{"compound": "3R-niobium(IV) selenide", "space_group": "R3m", "method": "DFT (r2SCAN)", "least plasma energy over polarisations [eV]": 1.30, "ratio of the second-greatest to the greatest of the three principal plasma energies": 1, "share of sunlight that a flat surface absorbs [%]": 67, "transmittance of daylight through a film 10 nm thick [%]": 51, "plasmonic quality −ε1/ε2 at 633 nm": 0.00, "reflectance at 633 nm [%]": 30}
{"compound": "cadmium niobate", "space_group": "Fd-3m", "method": "a fit to the RPA's screening (on r2SCAN's bands)", "inverse range of the screening [Å⁻¹]": 1.38}
{"compound": "InAlSb2", "space_group": "I-42d", "method": "hybrid DFT (HSE06)", "formation energy [eV per atom]": -0.26}
{"compound": "ZnHPO4·H2O", "space_group": "P1", "system": "(110) surface plane", "method": "r2SCAN+rVV10", "remark": "may be polar", "surface energy [J/m²]": 0.68}
{"compound": "diamond-cubic germanium", "method": "DFT (r2SCAN)", "volume [Å³ per atom]": 22.8, "observed": "volume = 22.64 Å³/atom (298 K, diffraction)"}
{"compound": "Ca3Sn", "space_group": "Pm-3m", "method": "r2SCAN, from the Fermi surface", "mean plasma frequency [eV]": 0.61}
{"compound": "Ag2CrCl6", "space_group": "P-1", "method": "r2SCAN+rVV10", "remark": "the magnetic order is undecided", "net magnetic moment [μB per atom]": 0.00}
{"compound": "NaCl-type barium monosulfide", "method": "Boltzmann equation in r2SCAN", "share of the lattice thermal conductivity that is tunnelling between modes at 300 K by the Boltzmann equation in r2SCAN [%]": 0.75, "ratio of the best direction's lattice thermal conductivity to the worst's at 300 K by the Boltzmann equation in r2SCAN": 1.00, "lattice thermal conductivity in r2SCAN at 300 K in the worst direction [W/(m K)]": 7.59, "mean width of the phonons, as a share of their frequency, at 300 K by the Boltzmann equation in r2SCAN [%]": 2.94, "mean lattice thermal conductivity at 300 K by the Boltzmann equation in r2SCAN [W/(m K)]": 7.59}
{"compound": "magnesium orthogermanate", "space_group": "Fd-3m", "method": "DFT (r2SCAN)", "share of the positive part of the expansion at 300 K that modes with a negative Grüneisen parameter cancel, by r2SCAN [%]": 0.00, "mean linear thermal expansion at 300 K in the full quasi-harmonic approximation by r2SCAN [10⁻⁶/K]": 6.9, "mismatch between 5 × 10⁻⁶/K and the mean linear thermal expansion from 300 to 1000 K by r2SCAN [10⁻⁶/K]": 3.76}
{"compound": "Gd3CuO6", "space_group": "P-1", "method": "r2SCAN+U with the gap of HSE06, with independent particles", "film's extinction coefficient k at 248 nm": 0.28, "film's refractive index n at 248 nm": 2.09}
{"compound": "Ca10(PO4)6S", "space_group": "P-3", "method": "DFT (r2SCAN)", "bulk modulus [GPa]": 90}
{"compound": "ZrNbC2", "space_group": "I41/amd", "method": "DFT (r2SCAN)", "bulk modulus [GPa]": 270}
{"compound": "BiInTe", "space_group": "P-3m1", "system": "temperature: 300", "method": "HSE06+D3", "remark": "without scattering by electrons", "lattice thermal conductivity in its best direction at 300 K by the Boltzmann equation in HSE06 [W/(m K)]": 3.35, "mean lattice thermal conductivity with one isotope of each element at 300 K by the Boltzmann equation in HSE06 [W/(m K)]": 2.66, "lattice thermal conductivity along a at 300 K by the Boltzmann equation in HSE06 [W/(m K)]": 3.35, "lattice thermal conductivity along b at 300 K by the Boltzmann equation in HSE06 [W/(m K)]": 3.35, "lattice thermal conductivity along c at 300 K by the Boltzmann equation in HSE06 [W/(m K)]": 1.25}
{"compound": "ErCdGa", "space_group": "P-62m", "method": "DFT (r2SCAN)", "volume [Å³ per atom]": 21.3}
{"compound": "Pr2Tb3Ga4", "space_group": "P21/c", "method": "r2SCAN+rVV10", "bulk modulus [GPa]": 64}
{"compound": "T2-MgAl2C2", "space_group": "P-3m1", "method": "DFT (r2SCAN)", "theoretical least direct gap [eV]": 3.39}
{"compound": "GeSi3", "space_group": "P-4m2", "method": "G0W0 with spin-orbit coupling", "theoretical band gap [eV]": 1.04}
{"compound": "Fe4Zn", "space_group": "R-3m", "system": "(12-35) surface", "method": "DFT (r2SCAN)", "surface energy [J/m²]": 2.28}
{"compound": "AsPO5", "space_group": "P212121", "method": "hybrid DFT (HSE06)", "theoretical least direct gap [eV]": 4.50, "theoretical band gap with spin-orbit coupling [eV]": 4.50, "density [g/cm³]": 3.91, "energy above competing phases [meV/atom]": -64}
{"compound": "LuWO4", "space_group": "P2/c", "method": "r2SCAN+U, with HSE06's ε∞", "static dielectric constant": 17.9}
{"compound": "CsYZnTe3", "space_group": "Cmcm", "system": "temperature: 300", "method": "Boltzmann equation in PET-OMAD, on a structure that the potential relaxed and DFT didn't", "mean lattice thermal conductivity at 300 K by the Boltzmann equation in a learned potential [W/(m K)]": 0.84, "lattice thermal conductivity in its best direction at 300 K by the Boltzmann equation in a learned potential [W/(m K)]": 1.28, "lattice thermal conductivity in its worst direction at 300 K by the Boltzmann equation in a learned potential [W/(m K)]": 0.30, "ratio of the best direction's lattice thermal conductivity to the worst's at 300 K by the Boltzmann equation in a learned potential": 4.23, "mean lattice thermal conductivity with one isotope of each element at 300 K by the Boltzmann equation in a learned potential [W/(m K)]": 0.85, "mean width of the phonons, as a share of their frequency, at 300 K by the Boltzmann equation in a learned potential [%]": 3.20}
{"compound": "Y9AlGe3S21", "space_group": "R3", "method": "DFT (r2SCAN)", "volume [Å³ per atom]": 21.4}
{"compound": "Y3CuAl3Si2", "space_group": "P-62m", "method": "DFT (r2SCAN)", "density [g/cm³]": 4.51, "energy above competing phases [meV/atom]": 4, "cohesive energy [eV/atom]": 4.73, "states at Fermi level [per eV per atom]": 0.38}
{"compound": "wolframite-type MnMoO4", "space_group": "P2/c", "system": "temperature: 300, grain: 20", "method": "Boltzmann equation in PET-OMat, on a structure that the potential relaxed and DFT didn't", "remark": "without scattering by spins", "mean lattice thermal conductivity at 300 K by the Boltzmann equation in a learned potential [W/(m K)]": 4.01, "lattice thermal conductivity in its best direction at 300 K by the Boltzmann equation in a learned potential [W/(m K)]": 6.02, "lattice thermal conductivity in its worst direction at 300 K by the Boltzmann equation in a learned potential [W/(m K)]": 2.43, "ratio of the best direction's lattice thermal conductivity to the worst's at 300 K by the Boltzmann equation in a learned potential": 2.48, "mean lattice thermal conductivity with one isotope of each element at 300 K by the Boltzmann equation in a learned potential [W/(m K)]": 4.03, "lattice thermal conductivity along a at 300 K by the Boltzmann equation in a learned potential [W/(m K)]": 3.60}
{"compound": "Sc3Ni2Ga9", "space_group": "Immm", "method": "r2SCAN, for the best-conducting or the mean polarisation", "remark": "above a zero of ε1 at 1.08 eV that is too damped to count", "energy of the lowest plasmon for the best-conducting or the mean polarisation [eV]": 14.87}
{"compound": "perovskite lanthanum lutetium oxide", "method": "DFT (r2SCAN)", "density [g/cm³]": 8.21, "energy above competing phases [meV/atom]": -12, "cohesive energy [eV/atom]": 7.14}
{"compound": "Hf9Mo4Fe", "space_group": "P63/mmc", "method": "r2SCAN, from the Fermi surface", "mean plasma frequency [eV]": 2.07}
{"compound": "Sc2Mg2Ti", "space_group": "I4/mmm", "method": "DFT (r2SCAN)", "shear modulus [GPa]": 33, "Young's modulus [GPa]": 81}
{"compound": "Hf6ON2", "space_group": "P-31m", "system": "(2-1-11) surface plane", "method": "DFT (r2SCAN)", "work function [eV]": 3.84}
{"compound": "Mn3GeC", "space_group": "I4/mcm", "method": "DFT (r2SCAN)", "formation energy [eV per atom]": -0.12}
{"compound": "Ca2Ag5", "space_group": "Ibam", "method": "DFT (r2SCAN)", "volume [Å³ per atom]": 21.7}
{"compound": "Ba5In4Sb6", "space_group": "Pmmn", "method": "DFT (r2SCAN)", "electronic permittivity": 12.24}